Within the learned potential PET-MAD, at its own relaxed structure and not DFT's, Al2CsF7 (P4/mmm) is found to have a MLFF-relaxed volume of 13.89 A^3/atom, a formation energy (MLIP relaxation, no DFT) of -3.686 eV atom⁻¹ and a ML-predicted energy above hull at the ML-relaxed geometry of 60 meV/atom.

Within HSE06+D3, BeGeF4 (P2_1/m) (remark: without LO-TO splitting) is found to have a highest Γ-point phonon frequency of 862 cm⁻¹.

Within PBE, Nb2CO (R-3m) is found to have a G of 96 GPa and a Young's modulus E of 254 GPa.

MgCrB2O6 (R-3) was studied in PBE, where its calculated density equals 3.56 g/cm^3, its cohesive energy (E_coh) equals 5.98 eV atom⁻¹ and its density of states at the Fermi level equals 0.23 per eV per atom.

Within r2SCAN, Be2PtCo (Fm-3m) is found to have a calculated density of 11.42 g/cm^3 and a density of states at the Fermi level of 0.26 per eV per atom.

Within r2SCAN, NiCo4Y (P-6m2) is found to have a largest site-resolved magnetic moment of 1.86 Bohr magnetons, a magnetisation μ0M of 0.95 T, an absolute value of the spin polarization at EF of 57 % and an E(lowest non-FM order) − E(FM) of 67 meV per magnetic atom.

Within r²SCAN+U, VMnO4 (Cmmm) is found to have an E(lowest non-FM order) − E(FM) of 10.5 meV per magnetic atom.

Within optB86b-vdW, PbLi2I4 (P3m1) is found to have a total magnetic moment per atom of 0.00 Bohr magnetons per atom.

ilmenite-type MnNiO3 (start: r²SCAN) was studied in spin-polarised G0W0@r²SCAN (with PBE+U's spin-orbit coupling added), where its spin–orbit-corrected G₀W₀(r²SCAN) bandgap equals 2.42 eV, its splitting between majority- and minority-spin CBMs in r²SCAN-based G0W0 with spin-orbit interaction equals 0.09 eV and its spin-orbit-corrected offset of the lowest empty d level above EC in single-shot GW starting from r2SCAN equals 0.00 eV.

Within r²SCAN0, AlNaCs2F6 (Fm-3m) is found to have a calculated smallest valence-to-conduction band separation at the same k-point of 10.74 eV, a calculated density of 4.56 g/cm^3 and an energy above the convex hull of competing phases of 17 meV/atom.

ilmenite-type nickel titanate was studied in r²SCAN+U, where its largest site-resolved magnetic moment equals 1.69 Bohr magnetons, its magnetisation μ0M equals 0.00 T and its E(lowest non-FM order) − E(FM) equals -2 meV per magnetic atom. Experiment gives it an ordered moment of 2.25 μB (ilmenite, for Ni) and a saturation moment per atom of 0.446 μB (in a saturating field, 1.5 K, pulsed-field magnetisation).

CsNiTaTeSe2 (Cmcm) was studied in r²SCAN+rVV10, where its total magnetic moment per atom equals 0.00 Bohr magnetons per atom.

FeCaAs2 (P4/nmm) was studied in r2SCAN, where its E_form equals -0.72 eV atom⁻¹.

FeMnO3 (P1) was studied in r2SCAN, where its total magnetic moment per atom equals 0.00 Bohr magnetons per atom.

Within r2SCAN, HgHf (Pm-3m) is found to have a G of 41 GPa and a Young's modulus E of 112 GPa.

Within r2SCAN, Zn3PtRh2U3 (P-62m) is found to have a calculated density of 12.69 g/cm^3, an energy above the convex hull of competing phases of 6 meV/atom, a cohesive energy (E_coh) of 4.70 eV atom⁻¹ and a density of states at the Fermi level of 0.94 per eV per atom.